Ca₅SrTe₆ (C2/m, monoclinic)
functional: PBEsol
lowest zone-center optical phonon frequency (negative if imaginary): 66.79 1/cm
direction-averaged optical dielectric constant: 6.755
isotropic average of the lattice thermal conductivity tensor at 300 K: 6.178 W/(m·K)
κ_l,avg (300 K, no isotope scattering): 6.328 W/(m·K)
long-wavelength index of refraction (isotropic average): 2.599

magnesium boron nitride (Mg₃BN₃) (P4/mmm, tetragonal), under 12 GPa
functional: PBEsol
lowest zone-center optical phonon frequency (negative if imaginary): 142.4 1/cm

Bi₃AuCo (P2₁/m, monoclinic), ε_biax = -1% in the (001) plane
functional: PET-OMat-S (machine-learned potential)
lowest zone-center optical phonon frequency (negative if imaginary): 29.88 1/cm

wolframite-type scandium niobate (P2/c, monoclinic), uniaxially strained by +2% along [001]
functional: PBEsol
lowest zone-center optical phonon frequency (negative if imaginary): 132.4 1/cm
direction-averaged optical dielectric constant: 5.494
long-wavelength index of refraction (isotropic average): 2.344

Al₃NPAs (Imm2, orthorhombic), uniaxially strained by -0.5% along [010]
functional: r2SCAN
lowest zone-center optical phonon frequency (negative if imaginary): 112.5 1/cm
isotropic average of the lattice thermal conductivity tensor at 300 K: 26.00 W/(m·K)
κ_l,avg (300 K, no isotope scattering): 26.00 W/(m·K)

GaInNSb (Pmn2₁, orthorhombic)
functional: PBEsol
lowest zone-center optical phonon frequency (negative if imaginary): 37.48 1/cm

CsAuF6 (R-3m), -0.5% biaxial strain in the (0001) plane
functional: PBEsol
lowest zone-center optical phonon frequency (negative if imaginary): -30.52 1/cm

CrNiF₆ (R-3, rhombohedral)
functional: r2SCAN
lowest zone-center optical phonon frequency (negative if imaginary): 145.3 1/cm

WScN₃ (R3c, rhombohedral)
functional: PBEsol
lowest zone-center optical phonon frequency (negative if imaginary): 165.4 1/cm
direction-averaged optical dielectric constant: 13.80
long-wavelength index of refraction (isotropic average): 3.714

Cd₂RuTa₃ (P4/mmm, tetragonal)
functional: PBEsol
lowest zone-center optical phonon frequency (negative if imaginary): 57.85 1/cm

Sn₂ZrS₅Se (P3m1, trigonal)
functional: LDA
lowest zone-center optical phonon frequency (negative if imaginary): 24.73 1/cm

MnIrCaSi₂ (I-4m2, tetragonal)
functional: HSE06
lowest zone-center optical phonon frequency (negative if imaginary): 160.3 1/cm

rhombohedral barium titanate
functional: PBEsol
lowest zone-center optical phonon frequency (negative if imaginary): 164.1 1/cm
isotropic average of the lattice thermal conductivity tensor at 300 K: 6.428 W/(m·K)
lattice contribution to the thermal conductivity normal to the c axis at 300 K: 6.379 W/(m·K)
lattice thermal conductivity parallel to c (300 K): 6.527 W/(m·K)
κ_l,avg (300 K, no isotope scattering): 6.452 W/(m·K)
measured: BaTiO3 (P4mm): thermal conductivity 3 W/(m K) (ceramic), thermal conductivity 5.5 W/(m K) (in the basal plane, 300 K, steady state), thermal conductivity 4 W/(m K) (along c, 300 K, steady state)

Cu₈Pt₃Ni (P-3m1, trigonal)
functional: PBEsol
lowest zone-center optical phonon frequency (negative if imaginary): 85.64 1/cm

BiY₂O₂ (I4/mmm, tetragonal), uniaxially strained by +3% along [100]
functional: PBEsol
lowest zone-center optical phonon frequency (negative if imaginary): 59.39 1/cm

Al₃Ni₄Pt₂Ge₃ (I4/mmm, tetragonal)
functional: SevenNet-l3i5 (machine-learned potential)
remark: doubtful: it relaxed to a cell whose proportions differ from the given one's by over 8%
lowest zone-center optical phonon frequency (negative if imaginary): -36.41 1/cm

Cd3Se2Te (P3m1)
functional: bond-order (force field)
lowest zone-center optical phonon frequency (negative if imaginary): 27.17 1/cm

PtMoS₂Se₂ (P-6m2, hexagonal)
functional: r2SCAN+D3(BJ)
lowest zone-center optical phonon frequency (negative if imaginary): -54.97 1/cm

PbSc2HfO6 (R3)
functional: MACE-MPA-0 (machine-learned potential)
lowest zone-center optical phonon frequency (negative if imaginary): 78.07 1/cm

Zn2SnGeP4 (I-4), +3.6% shear strain between [100] and [001]
functional: PBEsol
lowest zone-center optical phonon frequency (negative if imaginary): 85.28 1/cm

zinc telluride (ZnTe) (P3m1, trigonal)
functional: r2SCAN
lowest zone-center optical phonon frequency (negative if imaginary): 21.21 1/cm
isotropic average of the lattice thermal conductivity tensor at 300 K: 14.61 W/(m·K)
lattice contribution to the thermal conductivity normal to the c axis at 300 K: 15.67 W/(m·K)
lattice thermal conductivity parallel to c (300 K): 12.49 W/(m·K)
κ_l,avg (300 K, no isotope scattering): 15.11 W/(m·K)
measured: ZnTe (F-43m): thermal conductivity 0.18 W/(cm K) (300 K, lattice part); ZnTe (cubic, F-43m): thermal conductivity 0.18 W/(cm K) (300 K)

Al₃In₃Sb₂As₄ (P3m1, trigonal), under 2 GPa
functional: HSE06
lowest zone-center optical phonon frequency (negative if imaginary): 30.66 1/cm

Pt₂TiSSe₅ (P3m1, trigonal)
functional: r2SCAN+D3(BJ)
lowest zone-center optical phonon frequency (negative if imaginary): 23.10 1/cm

CaLaAuCu (Amm2), on the lattice of CaLaPdCu
functional: PBEsol
lowest zone-center optical phonon frequency (negative if imaginary): 80.38 1/cm

SnYN₂ (R-3m, rhombohedral)
functional: optB88-vdW
lowest zone-center optical phonon frequency (negative if imaginary): 53.63 1/cm

In2Ge2S7 (Fd-3m)
functional: MACE-MPA-0 (machine-learned potential)
lowest zone-center optical phonon frequency (negative if imaginary): -52.61 1/cm

HfSc₂N (Immm, orthorhombic), ε_biax = +1.2% in the (001) plane
functional: PET-OMat-S (machine-learned potential)
lowest zone-center optical phonon frequency (negative if imaginary): 146.0 1/cm

ScNi5 (F-43m), +0.8% biaxial strain in the (111) plane
functional: PET-OMAD-S (machine-learned potential)
lowest zone-center optical phonon frequency (negative if imaginary): 98.75 1/cm

VGeO4 (I-4), -3% uniaxial strain along [001]
functional: HSE06
lowest zone-center optical phonon frequency (negative if imaginary): 130.3 1/cm

PbSe2 (I4/mcm)
functional: LDA
lowest zone-center optical phonon frequency (negative if imaginary): -42.60 1/cm

MgHgSe2 (R-3m)
functional: r2SCAN
lowest zone-center optical phonon frequency (negative if imaginary): 59.68 1/cm
direction-averaged optical dielectric constant: 6.199
long-wavelength index of refraction (isotropic average): 2.490

RuCo2Ga (Fm-3m)
functional: r2SCAN
lowest zone-center optical phonon frequency (negative if imaginary): 174.5 1/cm